Calculated properties

formula, symmetry, method, remark, result
orthorhombic Ca2BN2H, No. 62, "an estimate of Ce³⁺'s light (PBEsol ΔSCF and a learned potential's force constants, scaled to measurement)", -, estimated energy of Ce³⁺'s 5d-4f emission 1.87 eV
AcFe9Si4, I4/mcm, r2SCAN, the magnetic order is undecided, largest atomic moment 2.64 μB; magnetisation 1.34 T; size of the spin polarisation at Fermi level 12 %; lead of parallel spins over the best other order 0.0 meV per magnetic atom
cubic ZnBe3Te4, No. 215, r²SCAN+rVV10, -, shear modulus 37 GPa; Young's modulus 91 GPa
orthorhombic NaTe2, No. 58, r²SCAN+rVV10, -, computed band gap 0.00 eV